With LDA, we obtain for VSnPtSe6 in P3m1, trigonal (+2% biaxial strain in the (0001) plane) a magnetic moment of 0.14 μB/atom. With LAK, we obtain for CoPdCu in P-3m1, trigonal a magnetic moment of 0.71 μB/atom. With MS2, we obtain for Li4Fe4PAs3 in Amm2, orthorhombic (remark: doubtful: the result may owe much to the strain of another method's geometry) a magnetic moment of 0.20 μB/atom. In experiments on unstrained EuS (Fm-3m), the saturation moment per atom is 3.45 μB (extrapolated to 0 K). With PBE, we obtain for rocksalt EuS in Fm-3m, cubic (-1.6% uniaxial strain along [111]) a magnetic moment of 3.48 μB/atom. With PBE+rVV10L+U, we obtain for BaFeF4 in Cmc21 (spins ferromagnetic) a magnetic moment of 0.67 μB/atom. With PBEsol, we obtain for Tl2DyCuCl6 in Fm-3m, cubic (on the lattice of Cs2DyCuCl6) a magnetic moment of 0.50 μB/atom. Calculations on Hf2ZrV2O10 in R3m, rhombohedral with vdW-DF yield a magnetic moment of 0.13 μB/atom. Calculations on HgMnSSe in Cm, monoclinic (+3% biaxial strain in the (001) plane) with LDA yield a magnetic moment of 0.00 μB/atom. With PBEsol, we obtain for HFeO2 in P-1, triclinic (at 4 GPa) a magnetic moment of 0.00 μB/atom. Calculations on VNb2TaO8 in P2/m (-1.5% biaxial strain in the (100) plane) with PBE (remark: doubtful) yield a magnetic moment of 0.20 μB/atom. With AM05+U, we obtain for GdYN2 in P-6m2, hexagonal (at 5 GPa) a magnetic moment of 1.75 μB/atom. With rev-vdW-DF2, we obtain for VMoS3Se in P3m1, trigonal (on the lattice of NbMoS3Se) a magnetic moment of 0.14 μB/atom. When unstrained PtFe (P4/mmm) is measured, the saturation moment per atom is 1.7 μB (magnetization). With LDA, we obtain for PtFe in Pm-3m, cubic (on the lattice of NiFe) a magnetic moment of 1.09 μB/atom. Calculations on beta-Mn2V2O7 in C2/m, monoclinic (+1.5% uniaxial strain along [100]) with r2SCAN yield a magnetic moment of 0.91 μB/atom. With r2SCAN, we obtain for RuCoMnNi in Pmmm, orthorhombic (on the lattice of RuCoPdNi) a magnetic moment of 2.10 μB/atom. Calculations on LiAgFeO2 in C2/c with r2SCAN yield a magnetic moment of 0.00 μB/atom.